At the PBE level, ordered Pb3Hg0.5Zn0.5Se4 [P2/m] shows an electron effective mass m* of 0.18 mₑ.

According to PET-MAD-S 1.6 (machine-learned potential), C1 Ti1 W1 [P3m1] has a lowest optical phonon frequency at Γ (imaginary shown as negative) of 171.2 1/cm.

At the PBE level, Co1 P1 Sc1 [Pnma] shows a volume per atom of 13.7 Å³ per atom.

According to r2SCAN, Hf2 Ta1 [Fd-3m] (remark: doubtful: it includes the strain energy of another functional's geometry) has an enthalpy of formation of 0.56 eV atom⁻¹.

According to LDA, a nanosheet of ordered Sb2S1.5Se0.5Te (uniaxial strain ε_xx = +4%, x ∥ shortest lattice vector) (remark: doubtful) has an electron affinity (EA) of 4.93 eV.

According to LDA, Al4P2AsSb [Pmm2] (+2% uniaxial strain along [010]) has a volume per atom of 22.7 Å³ per atom.

At the CHGNet 0.3.0 (machine-learned potential) level, body-centered cubic Ni shows a volume per atom of 10.8 Å³ per atom. When Ni (Fm-3m) is measured, the volume is 10.94 Å³/atom (293 K, diffraction).

At the PBEsol level, Li2 O3 Si1 [Cmc21] shows an enthalpy of formation of -2.62 eV atom⁻¹. Experiment gives it a formation enthalpy of -1649.5 kJ/mol (orthorhombic, 298.15 K).

At the r2SCAN level, Mo2 S8 Sn1 Ti1 [C2/m] (ε_biax = +1.6% in the (001) plane) shows an average DOS within approximately ±0.4 eV of the Fermi level of 0.490 states/eV per atom, a total energy per atom referenced to zero strain of 3.576 meV/atom and a mean in-plane stress (negative in compression) of 1.859 GPa.

At the PBE+U level, Cu2FeOF5 [P31] shows a magnetic moment of 0.33 μB/atom.

At the LDA level, Mg1 S3 Se2 Sn4 [Cm] shows a volume per atom of 23.5 Å³ per atom.

At the r2SCAN level, Cu4 Sc1 Y3 [Im-3m] (ε_biax = -0.5% in the (111) plane) shows an average DOS within approximately ±0.2 eV of the Fermi level of 0.593 states/eV per atom, a total energy per atom referenced to zero strain of 0.438 meV/atom and a mean in-plane stress (negative in compression) of -0.714 GPa.

According to PBEsol, O8 V1 W1 Zr2 [Cmmm] has an average DOS within approximately ±0.4 eV of the Fermi level of 0.490 states/eV per atom, a spin polarization near the Fermi level of 60.31 % and a largest on-site spin moment of 1.682 μ_B.

At the rigid-ion Morse (force field) level, Co1 Mg1 O2 [Pmn21] (remark: not the ground state) shows a G_Hill of 18.58 GPa, a Young's modulus (Voigt–Reuss–Hill average) of 52.64 GPa and a max. Γ phonon freq. (computed cell) of 670.8 1/cm.

At the r2SCAN level, Fe1 Ni3 [P2/m] shows a magnetic moment of 1.24 μB/atom. As measured, Fe1 Ni3 (Cu3Au type, Pm-3m) has a saturation moment per atom of 1.2 μB (ordered, approximate).

At the PBE level, ordered TaAs0.5P0.5 [Imm2] (ε_biax = +1.6% in the (100) plane) shows a computed band gap of 0.00 eV.

According to rev-vdW-DF2, hexagonal BN (uniaxially strained by +1% along [1-100]) (remark: doubtful) has a hole conductivity effective mass (directional harmonic mean) of 0.946 mₑ.

According to PBE, Ge2 N2 O1 [Cmc21] ((001)-plane biaxial strain: +3%, cell clamped out of plane) has a mean in-plane stress (negative in compression) of 6.207 GPa.

At the MACE-MPA-0 (machine-learned potential) level, Al1 In1 O3 [R-3] shows an elastic modulus C44 of 80.48 GPa, a Poisson's ratio from the Hill-averaged bulk and shear moduli of 0.295, a polycrystalline P-wave velocity of 7.221 km/s, a transverse sound velocity v_t of the polycrystalline aggregate of 3.891 km/s and a Debye temperature derived from elastic moduli of 584.9 K.

At the HSE06@PBE level, Ge1 N4 Pb2 Zr1 [Cm] (ε_biax = -1% in the (100) plane) shows a computed lowest direct bandgap of 2.977 eV.

At the PBEsol level, a sheet of ZnBi2Te4 (+3.6% biaxial strain in its plane) shows a computed lowest direct bandgap of 0.925 eV.

At the GFN1-xTB (tight binding) level, N7 Nb2 Ti5 [C2/m] (ordering with C2/m symmetry, 48% of pairs unlike) shows a volume per atom of 8.6 Å³ per atom.

According to SevenNet-l3i5 (machine-learned potential), As2 Mn2 Sr1 [P-3m1] (ε_biax = -0.8% in the (0001) plane) has a volume per atom of 20.9 Å³ per atom.

At the PBE0@PBE level, ordered In0.6Al0.4Sb [Imm2] shows a computed lowest direct bandgap of 1.425 eV.